Simulation summary

KV4O10F (Cmc21) was studied in r2SCAN, where its net spin moment equals 0.0 μB/atom.

Within r2SCAN, zinc-blende BP (F-43m) is found to have a κ_lat along the a axis at 300 K from the phonon Boltzmann equation in r2SCAN of 469.91 W/m·K, a lattice contribution to the thermal conductivity along b at 300 K (Boltzmann transport, r2SCAN meta-GGA) of 469.91 W/m·K, a κ_L along c at 300 K (r2SCAN-BTE) of 469.91 W/m·K, a mean free path above which phonons carry half of the heat at 300 K (Boltzmann transport, r²SCAN) of 632.1 nm, a direction-averaged phonon thermal conductivity of the isotopically pure crystal at 300 K from the Boltzmann transport equation with r2SCAN of 523.36 W/m·K and a fractional four-phonon contribution to the inverse lifetime of heat-carrying phonons at 300 K from Boltzmann transport theory at the r2SCAN level of 2.0 %. Measurements on BP (F-43m) find a thermal conductivity of 4.6 W/(cm K) (zincblende) and a thermal conductivity of 500 W/(m K) (cubic, 298 K).

LaMoO3 (Cmcm) was studied in r2SCAN+U, where its modulus of rigidity equals 73 GPa and its modulus of elasticity equals 191 GPa.

Pb2Se5 (P21212) was studied in r2SCAN+rVV10, where its volume per atom equals 29 Å3/atom.

Cd2Ni3TeO8 (P4332) was studied in r2SCAN+U, where its largest local moment equals 1.68 Bohr magnetons, its J_s equals 0.00 T and its min(E_non-FM) − E_FM equals -1 meV per magnetic atom.

Within r2SCAN+rVV10, WMoIrB2 (Imm2) is found to have a volume per atom of 11 Å3/atom.

Li2LaY2Ga (P4/mmm) was studied in r2SCAN (remark: the magnetic order is undecided), where its net spin moment equals 0.1 μB/atom.

Within r2SCAN, NiO2 (C2/m) is found to have a modulus of rigidity of 84 GPa and a modulus of elasticity of 212 GPa.

the Cs4VSe4(110) surface (I41/acd) was studied in r2SCAN, where its surface energy σ equals 0.2 J m-2.

Within r2SCAN+rVV10, the Sr2GaGeO6(311) surface (Fm-3m) is found to have a surface energy σ of 1.3 J m-2.

Within r2SCAN+U, TiV2O6 (Pnnm) is found to have a net spin moment of 0.0 μB/atom.

Ba2YGa (Cmcm) was studied in r2SCAN, where its volume per atom equals 45 Å3/atom.

Within Boltzmann equation in PET-MAD, on a structure that the potential relaxed and DFT didn't, BaSnO3 (Pm-3m) (temperature: 300) is found to have a MLIP-BTE fraction of phonon thermal conductivity arising from intermode tunneling at 300 K of 3.19 %, a four-phonon scattering rate normalized to the total rate for heat-carrying phonons at 300 K (BTE with MLP force constants) of 10.1 %, a thermal-conductivity-weighted median phonon mean free path at 300 K from the BTE with a machine-learning interatomic potential of 12.7 nm, a κ_lat (a axis, 300 K, MLIP-BTE) of 8.98 W/m·K, a κ_lat along the b axis at 300 K from the phonon Boltzmann equation with a machine-learned potential of 8.98 W/m·K and a lattice thermal conductivity along [001] at 300 K obtained by solving the BTE with MLIP force constants of 8.98 W/m·K. Experimentally, it has a thermal conductivity of 9.7 W/(m K) (polycrystal, 95% dense, 295 K, from thermal diffusivity and heat capacity) and a thermal conductivity of 13.2 W/(m K) (single crystal, 300 K, 3-omega).

LiAlSiTe4 (I-4) was studied in r2SCAN, where its incompressibility equals 24 GPa.

Within r2SCAN, SrCu2SiTe4 (I-42m) is found to have an optical dielectric constant calculated with r2SCAN of 9.31.

Mg7BeSi16O40 (P2) was studied in r2SCAN, where its net spin moment equals 0.0 μB/atom.

NaDyF4 (Pnma) was studied in HSE06 (remark: 4f levels left out), where its calculated E_g equals 9.7 eV.

the InAl3O6(011) surface (Pna21) was studied in r2SCAN (remark: may be polar), where its surface energy σ equals 1.3 J m-2.

ZnMn2WN4 (Pmn21) was studied in r2SCAN, where its volume per atom equals 13 Å3/atom.

PaB4 (P4/mbm) was studied in r2SCAN, where its volume per atom equals 10 Å3/atom.

CrB4 (Immm) was studied in r2SCAN, with independent particles, where its k (film, λ = 365 nm) equals 2.76 and its film n at 365 nm equals 3.40.

YSiF (Cmcm) was studied in vdW-DF-cx, where its ρ equals 4.62 g/cc, its E_hull (compound itself excluded from the hull) equals 104 meV per atom and its D(E_F) equals 0.16 per eV per atom.

The (010) surface of Li4Mg4Pt2Au2In3Al (Cmm2) was studied in r2SCAN, where its surface energy σ equals 1.0 J m-2.

Fe3Ga2 (R-3m) was studied in r2SCAN, where its largest local moment equals 2.42 Bohr magnetons, its J_s equals 1.11 T, its absolute value of the spin polarization at E_F equals 35 % and its min(E_non-FM) − E_FM equals 13 meV per magnetic atom.